Simulation summary

crystal, space group, method, ΔE_f [eV/atom], experiment
C2H6O2S, Cmcm, r2SCAN+D4, -0.49, formation enthalpy = -449.8 kJ/mol (quoted from NIST WebBook)